Computed values

Within DFT-PBEsol, SnGe2SiO8 in Cmmm (remark: without LO-TO splitting) is found to have a maximum zone-center phonon frequency (no LO-TO splitting) of 833 cm-1. Within DFT-PBEsol, ordered Zr0.75Ti0.25Se2 in Cmmm, orthorhombic (remark: without LO-TO splitting) is found to have a maximum zone-center phonon frequency (no LO-TO splitting) of 265 cm-1. In experiments on CO2 (alpha-CO2 (cubic), Pa-3), the highest zone-centre phonon is 2344 cm⁻¹ (film, 65 K, infrared transmission spectroscopy). Within PET-OMAD-S+D3(BJ) (machine-learned potential), CO2 in R-3c, rhombohedral (pressurized to 3 GPa) (remark: without LO-TO splitting) is found to have a maximum zone-center phonon frequency (no LO-TO splitting) of 2399 cm-1. W3GaC2 in P63/mmc, hexagonal was studied in SevenNet-0 (machine-learned potential) (remark: doubtful: it relaxed to a cell whose proportions differ from the given one's by over 8%; without LO-TO splitting), where its maximum zone-center phonon frequency (no LO-TO splitting) equals 568 cm-1. Rh3Al3Si in R-3m, rhombohedral was studied in DFT-PBEsol (remark: without LO-TO splitting), where its maximum zone-center phonon frequency (no LO-TO splitting) equals 386 cm-1. HfMoZr2Si4 in Pmmm, orthorhombic was studied in DFT-HSE06 (remark: without LO-TO splitting), where its maximum zone-center phonon frequency (no LO-TO splitting) equals 389 cm-1. Within GFN1-xTB (tight binding), Ir7Pt in Fmm2 (remark: without LO-TO splitting) is found to have a maximum zone-center phonon frequency (no LO-TO splitting) of 134 cm-1. Within DFT (LDA), Nb2Ru in I4/mmm, tetragonal (remark: without LO-TO splitting) is found to have a maximum zone-center phonon frequency (no LO-TO splitting) of 254 cm-1. Within MACE-MPA-0 (machine-learned potential), SrCa2CuSi2O8 in P-3m1, trigonal (remark: without LO-TO splitting) is found to have a maximum zone-center phonon frequency (no LO-TO splitting) of 986 cm-1. When InN (F-43m) is measured, the highest zone-centre phonon is 457 cm⁻¹ (film, Raman scattering). rock-salt InN ((001) in-plane biaxial strain of -0.8%) was studied in WC (remark: without LO-TO splitting), where its maximum zone-center phonon frequency (no LO-TO splitting) equals 317 cm-1. Within MACE-MPA-0 (machine-learned potential), PdNi6Si4 in P3m1, trigonal (remark: without LO-TO splitting) is found to have a maximum zone-center phonon frequency (no LO-TO splitting) of 384 cm-1. C5H8BrIN2OTe in P-1, triclinic was studied in SevenNet-l3i5+D3(BJ) (machine-learned potential) (remark: without LO-TO splitting), where its maximum zone-center phonon frequency (no LO-TO splitting) equals 3287 cm-1. Nd2MnReSn2 in P-4m2, tetragonal was studied in PET-OMat-S (machine-learned potential) (remark: without LO-TO splitting), where its maximum zone-center phonon frequency (no LO-TO splitting) equals 211 cm-1. Within DFT-PBEsol, TaWN2 in P-6m2, hexagonal ((0001) in-plane biaxial strain of -1.2%) (remark: without LO-TO splitting) is found to have a maximum zone-center phonon frequency (no LO-TO splitting) of 562 cm-1. Within MACE-MPA-0 (machine-learned potential), Ba2Mg2AgAu3Zn2 in C2 (remark: without LO-TO splitting) is found to have a maximum zone-center phonon frequency (no LO-TO splitting) of 195 cm-1. GaAl4BP6 in P3m1, trigonal was studied in DFT-PBEsol (remark: without LO-TO splitting), where its maximum zone-center phonon frequency (no LO-TO splitting) equals 717 cm-1. BaNiPb2 in Cmcm, orthorhombic was studied in DFT-r2SCAN (remark: without LO-TO splitting), where its maximum zone-center phonon frequency (no LO-TO splitting) equals 177 cm-1. Within DFT-PBEsol, La2PdAl in P4/mmm, tetragonal (remark: without LO-TO splitting) is found to have a maximum zone-center phonon frequency (no LO-TO splitting) of 259 cm-1. ordered ZnS0.5Se0.25Te0.25 in P3m1, trigonal was studied in MACE-MPA-0 (machine-learned potential) (remark: without LO-TO splitting), where its maximum zone-center phonon frequency (no LO-TO splitting) equals 293 cm-1. Sc5P4S in I4/mmm, tetragonal was studied in PET-OMat-S (machine-learned potential) (remark: without LO-TO splitting), where its maximum zone-center phonon frequency (no LO-TO splitting) equals 319 cm-1. Within DFT (LDA), Ti2Ru2CoCuAl2 in P-4m2 (remark: without LO-TO splitting) is found to have a maximum zone-center phonon frequency (no LO-TO splitting) of 377 cm-1. Within SevenNet-l3i5 (machine-learned potential), Fe2MnNiGe8 in Immm, orthorhombic (remark: without LO-TO splitting) is found to have a maximum zone-center phonon frequency (no LO-TO splitting) of 322 cm-1. Hf3Mn4Al in R-3m, rhombohedral was studied in DFT-PBEsol (remark: without LO-TO splitting), where its maximum zone-center phonon frequency (no LO-TO splitting) equals 296 cm-1. Within PET-OMAD-S (machine-learned potential), ZnAg2SnS4 in I222, orthorhombic (remark: doubtful: it relaxed to a cell whose proportions differ from the given one's by over 8%; without LO-TO splitting) is found to have a maximum zone-center phonon frequency (no LO-TO splitting) of 362 cm-1.